DFT results

| Formula | Space group | Theory | Remark | Result | experiment |
|---|---|---|---|---|---|
| rhombohedral MgB2N2 | R-3m | r²SCAN | - | E_form -0.7 eV per atom | - |
| monoclinic Mg2NI | P21/c | r²SCAN | - | mass density 3.44 g/cm^3; crystal binding energy relative to isolated atoms 3.37 eV per atom | - |
| orthorhombic CoNaF3 | Pnma | PBE | - | mass density 3.78 g/cm^3; energy relative to competing phases -13 meV atom⁻¹; crystal binding energy relative to isolated atoms 4.06 eV per atom | - |
| monoclinic V2CoSe4 | C2/m | r²SCAN | - | mass density 5.99 g/cm^3; energy relative to competing phases 19 meV atom⁻¹; crystal binding energy relative to isolated atoms 4.25 eV per atom | - |
| tetragonal U2GeN2 | I4/mmm | r²SCAN | - | V/N 17 A^3/atom | - |
| tetragonal Al2Rh2V | P4mm | r²SCAN | - | largest site-resolved magnetic moment 1.57 μ_B; saturation magnetic polarisation Js 0.00 T; abs(P(EF)) 0.0 % | - |
| KAuSe | Cmcm | PBE | - | V/N 32 A^3/atom | volume = 29.27 Å³/atom (diffraction) |
| rhombohedral ScNaS2 | R-3m | r²SCAN+rVV10 | - | mass density 2.76 g/cm^3; energy relative to competing phases -174 meV atom⁻¹; crystal binding energy relative to isolated atoms 4.91 eV per atom | - |
| orthorhombic FeLa2Ge6 | Amm2 | r²SCAN | - | largest site-resolved magnetic moment 2.20 μ_B; saturation magnetic polarisation Js 0.00 T; abs(P(EF)) 0.0 %; ferromagnetic stabilization energy relative to the lowest competing magnetic order -19 meV per magnetic atom | - |
| tetragonal RhFeSr2O6 | I4/mmm | r²SCAN | - | E_form -2.1 eV per atom | - |
| CoGa2F9 | C2/m | r²SCAN+U | - | V/N 13 A^3/atom | - |
| NaCoPO4 | Pnma | r²SCAN+U | - | V/N 11 A^3/atom | NaCoPO4 (P21/c): volume = 13.75 Å³/atom (150 K, diffraction) |
| LiPt2AlO6 | R3 | r²SCAN+rVV10 | - | mass density 8.69 g/cm^3; crystal binding energy relative to isolated atoms 4.99 eV per atom | - |
| triclinic FeVO5P | P-1 | r²SCAN+U | the magnetic order is undecided | largest site-resolved magnetic moment 3.51 μ_B; saturation magnetic polarisation Js 0.51 T; ferromagnetic stabilization energy relative to the lowest competing magnetic order -21 meV per magnetic atom | - |
| cubic SnFeCsF6 | F-43m | r²SCAN+U | - | E_form -2.6 eV per atom | - |
| hexagonal Be3Na2KSb3 | P-6m2 | HSEsol | - | calculated Eg^dir 1.94 eV; mass density 3.67 g/cm^3; energy relative to competing phases 6 meV atom⁻¹ | - |